Computed values

tetragonal Bi1 O5 Ta1 (space group No. 85)
functional: MACE-MPA-0 (machine-learned potential)
remark: without LO-TO splitting
top zone-centre optical mode: 679 cm⁻¹

BeZn4S3Te2 (space group R3m), -2% biaxial strain in the (10-10) plane
functional: DFT-PBEsol
remark: without LO-TO splitting
top zone-centre optical mode: 519 cm⁻¹

rhombohedral Ca1 O2 Tl2 (space group No. 166)
functional: r2SCAN+D3(BJ)
remark: without LO-TO splitting
top zone-centre optical mode: 459 cm⁻¹

tetragonal Cd2 Hg1 Mg1 Te4 (space group No. 111), external pressure of 4 GPa
functional: DFT-r2SCAN
remark: without LO-TO splitting
top zone-centre optical mode: 284 cm⁻¹

orthorhombic Cu1 La1 S2 (space group No. 51)
functional: MACE-MPA-0 (machine-learned potential)
remark: without LO-TO splitting
top zone-centre optical mode: 391 cm⁻¹

CdZnTe2 (space group Pmm2), -1% biaxial strain in the (001) plane
functional: DFT-r2SCAN
remark: without LO-TO splitting
top zone-centre optical mode: 191 cm⁻¹

tetragonal Al4 Ir1 Si2 Y1 (space group No. 123)
functional: DFT-PBEsol
remark: without LO-TO splitting
top zone-centre optical mode: 475 cm⁻¹

orthorhombic Hf1 Nb5 (space group No. 65), external pressure of 7.5 GPa
functional: DFT-r2SCAN
remark: without LO-TO splitting
top zone-centre optical mode: 221 cm⁻¹

SrV2PdO8 (space group P-3)
functional: r2SCAN+D3(BJ)
remark: without LO-TO splitting
top zone-centre optical mode: 959 cm⁻¹

Be2SnGeAs4 (space group I-4), -1% biaxial strain in the (001) plane
functional: PET-OMat-S (machine-learned potential)
remark: without LO-TO splitting
top zone-centre optical mode: 538 cm⁻¹

CdI2-type SiS2, biaxially strained by +1.5% in the (0001) plane
functional: BEEF-vdW
remark: without LO-TO splitting
top zone-centre optical mode: 547 cm⁻¹
experimental value: unstrained SiS2 (bulk chain structure of edge-sharing tetrahedra, Ibam): highest zone-centre phonon = 630 cm⁻¹ (Raman)

cubic Lu2 S4 Sr1 (space group No. 227)
functional: MACE-MPA-0 (machine-learned potential)
remark: without LO-TO splitting
top zone-centre optical mode: 322 cm⁻¹

L12 CrPd3
functional: rVV10
remark: not the ground state; without LO-TO splitting
top zone-centre optical mode: 215 cm⁻¹

BaLaH5 (space group C2/c)
functional: DFT-PBEsol
remark: without LO-TO splitting
top zone-centre optical mode: 1165 cm⁻¹

monoclinic Ga4 Se1 Te3 (space group No. 6), under +4.5% shear between [100] and [010]
functional: PET-OMat-S+D3(BJ) (machine-learned potential)
remark: without LO-TO splitting
top zone-centre optical mode: 281 cm⁻¹

trigonal Hf1 S3 Te1 Zr1 (space group No. 156), biaxially strained by +1% in the (0001) plane
functional: r2SCAN+rVV10
remark: without LO-TO splitting
top zone-centre optical mode: 316 cm⁻¹

tetragonal As2 Sc3 Zr1 (space group No. 115)
functional: PET-MAD-S 1.6 (machine-learned potential)
remark: without LO-TO splitting
top zone-centre optical mode: 305 cm⁻¹

rhombohedral Bi1 Mg2 N1 (space group No. 166)
functional: DFT-PBEsol
remark: without LO-TO splitting
top zone-centre optical mode: 451 cm⁻¹

In3Ir2Ag (space group P4/mmm)
functional: DFT-HSE06
remark: without LO-TO splitting
top zone-centre optical mode: 187 cm⁻¹

Al3B2As5 (space group Imm2), +1.5% biaxial strain in the (100) plane
functional: PET-MAD-S 1.6+D3(BJ) (machine-learned potential)
remark: without LO-TO splitting
top zone-centre optical mode: 587 cm⁻¹

tetragonal S3 Se1 Zn4 (space group No. 115), external pressure of 16 GPa
functional: DFT-PBEsol
remark: without LO-TO splitting
top zone-centre optical mode: 396 cm⁻¹

V (space group P6/mmm)
functional: DFT (LDA)
remark: without LO-TO splitting
top zone-centre optical mode: 276 cm⁻¹

Li2CaOSe (space group P4/mmm)
functional: SevenNet-l3i5 (machine-learned potential)
remark: without LO-TO splitting
top zone-centre optical mode: 386 cm⁻¹

MgLaGa2 (space group P4/mmm)
functional: MACE-MPA-0 (machine-learned potential)
remark: without LO-TO splitting
top zone-centre optical mode: 193 cm⁻¹

monoclinic Al1 Na1 Se2 (space group No. 5)
functional: DFT-PBEsol
remark: without LO-TO splitting
top zone-centre optical mode: 436 cm⁻¹

SiAsS (space group P-1)
functional: rev-vdW-DF2
remark: without LO-TO splitting
top zone-centre optical mode: 519 cm⁻¹

SnPb2CGe2 (space group I-4m2)
functional: SevenNet-0 (machine-learned potential)
remark: doubtful: it relaxed to a cell whose proportions differ from the given one's by over 8%; without LO-TO splitting
top zone-centre optical mode: 400 cm⁻¹

trigonal N4 Nb2 Ta1 Ti1 (space group No. 156)
functional: PET-MAD-S 1.6 (machine-learned potential)
remark: without LO-TO splitting
top zone-centre optical mode: 713 cm⁻¹

K3RbBr4 (space group Cmmm)
functional: DFT-r2SCAN
remark: without LO-TO splitting
top zone-centre optical mode: 137 cm⁻¹

tetragonal C4 Ca3 Fe4 La1 (space group No. 107)
functional: MACE-MPA-0 (machine-learned potential)
remark: without LO-TO splitting
top zone-centre optical mode: 509 cm⁻¹

BeCuGaS3 (space group Cm)
functional: DFT-PBEsol
remark: without LO-TO splitting
top zone-centre optical mode: 581 cm⁻¹

monoclinic Br3 Cl2 In2 Tl3 (space group No. 8), under biaxial strain of +2.4% in the (001) plane, other dimensions fixed
functional: DFT-PBEsol
remark: without LO-TO splitting
top zone-centre optical mode: 114 cm⁻¹